C5H5N6NaO (P21/c): theory against experiment

Volume: calculated: r2SCAN+rVV10 10 Å³/atom | experiment: 10.43 Å³/atom (100 K, diffraction)